DFT results

Gd<sub>2</sub>KN<sub>2</sub> (No. 139) was studied in DFT-r2SCAN, where its volume per atom equals 22.1 Å³ per atom. AlMoSi (No. 153) (non-spin-polarized) was studied in DFT-r2SCAN, where its volume per atom equals 14.2 Å³ per atom. Within DFT-PBE, AlCsO<sub>2</sub> (No. 227) is found to have a volume per atom of 17.3 Å³ per atom. As measured, AlCsO2 (Fd-3m) has a volume of 16.60 Å³/atom (diffraction). F<sub>4</sub>LiNi (No. 35) was studied in r²SCAN+U, where its volume per atom equals 10.2 Å³ per atom. Within r²SCAN+U, CsFeO<sub>4</sub>Ti (No. 5) is found to have a volume per atom of 19.2 Å³ per atom. Within DFT-r2SCAN, Be<sub>3</sub>Cr (No. 194) is found to have a volume per atom of 9.1 Å³ per atom. α-H<sub>2</sub>O<sub>4</sub>U was studied in r²SCAN+rVV10, where its volume per atom equals 10.5 Å³ per atom. In experiments on H2O4U (Pbca), the volume is 12.59 Å³/atom (diffraction). CsAg2NbO4 (I-42m) was studied in DFT-HSE06, where its volume per atom equals 18.2 Å³ per atom. Within DFT-r2SCAN, ZrCuSiAs-type AsLaOZn (No. 129) is found to have a volume per atom of 19.1 Å³ per atom. CsOs<sub>2</sub>P<sub>2</sub> (No. 139) (non-spin-polarized) was studied in DFT-r2SCAN, where its volume per atom equals 22.8 Å³ per atom. Within r²SCAN+rVV10, K<sub>2</sub>Mg<sub>2</sub>O<sub>9</sub>W<sub>2</sub> (No. 150) is found to have a volume per atom of 13.3 Å³ per atom. Within DFT-r2SCAN, Ag2FeGeSe4 (I-42m) is found to have a volume per atom of 24.8 Å³ per atom. Within DFT-r2SCAN, F<sub>2</sub>LiLuO (No. 14) is found to have a volume per atom of 11.6 Å³ per atom. ClFeO (No. 59) was studied in r²SCAN+U+rVV10, where its volume per atom equals 16.4 Å³ per atom. In the lab, it shows a volume of 16.47 Å³/atom (diffraction). La3Pt5Si (P-62m) was studied in DFT-r2SCAN, where its volume per atom equals 22.5 Å³ per atom. TaO2F (P3121) was studied in DFT-r2SCAN, where its volume per atom equals 15.0 Å³ per atom. Within HSEsol, AgBiCl<sub>6</sub>Cs<sub>2</sub> (No. 123) is found to have a volume per atom of 31.1 Å³ per atom. Experimentally, AgBiCl6Cs2 (Fm-3m) has a volume of 31.43 Å³/atom (293 K, diffraction). P<sub>2</sub>Se<sub>6</sub>Sn<sub>2</sub> (No. 14) was studied in DFT-r2SCAN, where its volume per atom equals 27.0 Å³ per atom. As measured, it has a volume of 25.23 Å³/atom (diffraction). Within DFT-r2SCAN, HfO<sub>4</sub>Ti (No. 30) is found to have a volume per atom of 11.3 Å³ per atom. Within DFT-r2SCAN, Li4Sr3Si2N6 (C2/m) is found to have a volume per atom of 12.7 Å³ per atom. Within DFT-r2SCAN, CsF (No. 216) is found to have a volume per atom of 35.5 Å³ per atom. Experiment gives CsF (Fm-3m) a volume of 27.11 Å³/atom (diffraction). Within DFT-r2SCAN, Be<sub>4</sub>MoTi (No. 216) is found to have a volume per atom of 10.6 Å³ per atom. Hg<sub>2</sub>NiO<sub>6</sub>W (No. 146) was studied in r²SCAN+U, where its volume per atom equals 14.4 Å³ per atom. Within DFT-HSE06, F<sub>4</sub>InNa (No. 13) is found to have a volume per atom of 14.5 Å³ per atom.